Task: estimate the vdW-DF-cx result for ZrTaC2 in P-3m1.
Answer: density of states N(E) averaged over approximately EF ± 0.4 eV 0.256 states/eV per atom

Task: estimate the WC result for Cd3STe2 in No. 44.
Answer: K0 49 GPa

Q: What does HSE06 give for Ge2Bi2S2Te3 in No. 160 (+0.8% biaxial strain in the (0001) plane)?
A: The calculated bandgap energy is 0.82 eV.

Q: What does r²SCAN give for BaTiS4 in No. 15 (+2% biaxial strain in the (100) plane, other dimensions held)?
A: The strain-induced change in total energy is 5.794 meV per atom and the half-trace of the in-plane stress tensor (compression negative) is 1.717 GPa.

Q: What does r²SCAN give for Ag2CuInS4 in I-42m (+0.8% biaxial strain in the (001) plane)?
A: The strain-induced change in total energy is 0.442 meV per atom and the half-trace of the in-plane stress tensor (compression negative) is 0.360 GPa.

Q: What does rVV10 give for C3H6N2S in P21/c (at 1 GPa)?
A: The average volume per atom is 8.8 Å³ per atom.
In the lab, C3H6N2S (P21/c) at ambient pressure shows a volume of 9.55 Å³/atom (120 K, diffraction).

Q: What does HSEsol give for zirconium molybdate in No. 12?
A: The calculated minimum direct band gap is 4.392 eV.

Q: What does vdW-DF-cx give for Cd2ZnSSe2 in No. 36 (+2.4% uniaxial strain along [100])?
A: The calculated bandgap energy is 1.02 eV.

Task: estimate the LDA result for Sc2GeSe4 in No. 227.
Answer: ΔHf -1.30 eV/atom

Q: What does SevenNet-0 (machine-learned potential) give for SrIrPd in No. 74?
A: The average volume per atom is 20.2 Å³ per atom.

Q: What does r²SCAN-L give for Ag3AlS4 in No. 7?
A: The density of states N(E) averaged over approximately EF ± 0.4 eV is 0.607 states/eV per atom.

Q: What does MACE-MPA-0 (machine-learned potential) give for In2Al4PSb5 in No. 8 (remark: without LO-TO splitting)?
A: The ω_max(Γ) is 381 1/cm.

Task: estimate the HSE06 result for NaLiMgZrSe4 in P2/m (-1.5% uniaxial strain along [100], other dimensions held).
Answer: calculated bandgap energy 1.26 eV

Q: What does r²SCAN give for CsCl-type IrGa in Pm-3m?
A: The ΔHf is -0.45 eV/atom.
Measurements on it find a formation enthalpy of -0.449 eV per atom (give or take 0.019, by direct synthesis calorimetry).

Q: What does r²SCAN give for NiPtAg4Cu10 in No. 6 (+3% uniaxial strain along [001], other dimensions held)?
A: The density of states N(E) averaged over approximately EF ± 0.4 eV is 0.382 states/eV per atom, the strain-induced change in total energy is 8.136 meV per atom and the uniaxial stress (tension positive) is 6.327 GPa.

Q: What does HSEsol give for BaPd2Sb2 in I4/mmm (+3.6% uniaxial strain along [100])?
A: The calculated bandgap energy is 0.00 eV.